Simulation summary

With r2SCAN+U, we obtain for Ba4 Co1 O12 Re2 (space group R-3m) a net magnetic moment of 0.16 μB per atom. In experiments on it, the saturation moment per atom is 0.08421 μB (powder, 1.8 K, SQUID saturation magnetization).

With r2SCAN+U, we obtain for Ca2 O6 V1 W1 (space group P2₁/c) a net magnetic moment of 0.00 μB per atom.

With DFT (r2SCAN), we obtain for Ba3Gd4O9 (space group R3) a net magnetic moment of 0.00 μB per atom.

With DFT (r2SCAN), we obtain for Cr1 Ni1 P1 (space group P-62m) a net magnetic moment of 1.01 μB per atom. Experimentally, Cr1 Ni1 P1 (Pnma) has a saturation moment per atom of 0.272 μB (polycrystal, 4.2 K, SQUID magnetometry).

Calculations on Bi2Fe2O7 (space group Fd-3m) with r2SCAN+U yield a net magnetic moment of 0.73 μB per atom.

With DFT (r2SCAN), we obtain for C2 Rh1 U2 (space group I4/mmm) a net magnetic moment of 0.54 μB per atom.

With DFT (r2SCAN), we obtain for Cr1 Ni1 S4 Ti1 (space group Imma) a net magnetic moment of 0.28 μB per atom.

With r2SCAN+U, we obtain for UVO5 (space group Pbcm) a net magnetic moment of 0.00 μB per atom.

Calculations on NiPS3 (space group C2/m) with r2SCAN+rVV10 yield a net magnetic moment of 0.00 μB per atom.

Calculations on sodium nickel carbonophosphate (space group P2₁/m) with r2SCAN+U yield a net magnetic moment of 0.00 μB per atom.

With r2SCAN+U, we obtain for Cr1 O8 V1 W2 (space group Cmmm) a net magnetic moment of 0.58 μB per atom.

With DFT (r2SCAN), we obtain for Gd2 Ir1 O6 (space group P2₁2₁2₁) a net magnetic moment of 0.00 μB per atom.

Calculations on Gd1 Mo1 O4 (space group I4₁/amd) with r2SCAN+U yield a net magnetic moment of 0.00 μB per atom.

Calculations on Au1 Ni4 Sc1 (space group F-43m) with DFT (r2SCAN) yield a net magnetic moment of 0.20 μB per atom.

With r2SCAN+U, we obtain for Ba2CoUO6 (space group Fm-3m) a net magnetic moment of 0.00 μB per atom.

Calculations on NiP2O6 (space group C2/c) with r2SCAN+U yield a net magnetic moment of 0.00 μB per atom.

Calculations on Ba2 Ir3 O8 (space group C2/m) with DFT (r2SCAN) yield a net magnetic moment of 0.00 μB per atom.

With r2SCAN+U, we obtain for Ba2 Mn1 O8 P2 (space group P2₁/c) a net magnetic moment of 0.00 μB per atom.

With DFT (r2SCAN), we obtain for Ca4 O6 Ru1 (space group R-3c) a net magnetic moment of 0.00 μB per atom.

Calculations on Ca2Co3O8 (space group P-1) with r2SCAN+U yield a net magnetic moment of 0.08 μB per atom.

With r2SCAN+U, we obtain for Mn1 O4 V2 (space group I4₁/a) a net magnetic moment of 0.14 μB per atom. When Mn1 O4 V2 (spinel, Fd-3m) is measured, the saturation moment per atom is 0.293 μB.

Calculations on Bi1 Cu2 O6 P1 (space group Pnma) with DFT (r2SCAN) yield a net magnetic moment of 0.00 μB per atom.

With r2SCAN+U, we obtain for Mg2VO3 (space group Immm) a net magnetic moment of 0.00 μB per atom.

Calculations on copper(III) fluoride (space group R-3c) with DFT (r2SCAN) yield a net magnetic moment of 0.00 μB per atom.